1. wurtzite-derived Zn2SbN3 (Cmc21, #36): DFT-HSE06 formation energy from the elements 0.1 eV atom⁻¹
2. AgCrSe2 (R3m, #160): DFT-PBE volume 21 Å3/atom [experimental value: volume = 20.74 Å³/atom (300 K, diffraction)]